Computed values

MgZr2O5 (Cmcm)
functional: rigid-ion Morse (force field)
volume: 13.8 A^3/atom

Th2Al (I4/mcm)
functional: DFT-r2SCAN
volume: 28.2 A^3/atom

TiCrO4 (Cmmm)
functional: SevenNet-0 (machine-learned potential)
volume: 10.4 A^3/atom

GeTiO3 (P4mm)
functional: vdW-DF
volume: 13.9 A^3/atom

PbSnCl4 (Pmn21)
functional: r2SCAN+rVV10
volume: 25.7 A^3/atom

LuScGe2O7 (C2)
functional: MACE-MPA-0 (machine-learned potential)
volume: 13.2 A^3/atom

2H-Ge
functional: DFT-PBE
volume: 24.1 A^3/atom
experiment: Ge (Fd-3m): volume = 22.64 Å³/atom (298 K, diffraction)

Ge2BiSbTe5 (Cm)
functional: DFT-PBEsol
volume: 30.6 A^3/atom

BaSnF4 (P4/nmm)
functional: rev-vdW-DF2
volume: 17.5 A^3/atom

ordered YAl0.5Ga0.5O3 (R3)
functional: DFT-PBEsol
volume: 10.6 A^3/atom

IrRh2 (P-3m1)
functional: DFT-PBE
volume: 14.2 A^3/atom

Heusler ZrCu2Al (Fm-3m)
functional: SevenNet-l3i5 (machine-learned potential)
volume: 15.2 A^3/atom

Ge2Sb2Te5 (Cm)
functional: PET-MAD-S 1.6 (machine-learned potential)
volume: 31.9 A^3/atom

Pb2SSe (R-3m)
functional: DFT-PBEsol
volume: 27.0 A^3/atom

MgZn3S2Se2 (Fmm2)
functional: DFT-PBEsol
volume: 21.6 A^3/atom

LaOI (P4/nmm)
functional: DFT (LDA)
volume: 24.6 A^3/atom
experiment: volume = 26.12 Å³/atom (diffraction)

GeSi2O6 (C2)
functional: SevenNet-0 (machine-learned potential)
volume: 13.7 A^3/atom

MgSiO3 (C2/m)
functional: MACE-MPA-0 (machine-learned potential)
volume: 9.4 A^3/atom
experiment: MgSiO3 (Pbca): volume = 10.39 Å³/atom (diffraction)

Si4Ge3C (P-43m)
functional: GFN1-xTB (tight binding)
volume: 19.5 A^3/atom

ordered Sn0.125Ge0.125Si0.75O2 (C2)
functional: rigid-ion Morse (force field)
volume: 14.8 A^3/atom

Cs2GeI6 (Fm-3m)
functional: MACE-MPA-0+D3(BJ) (machine-learned potential)
volume: 41.5 A^3/atom

ordered Al0.5In0.5Te0.25Se0.375S0.375 (P3m1)
functional: PBE+D3(BJ)
volume: 26.8 A^3/atom

PbSiGe2 (R3m)
functional: DFT-PBEsol
volume: 26.0 A^3/atom

rutile VO2
functional: PET-OMat-S (machine-learned potential)
volume: 10.3 A^3/atom
experiment: volume = 9.77 Å³/atom (diffraction)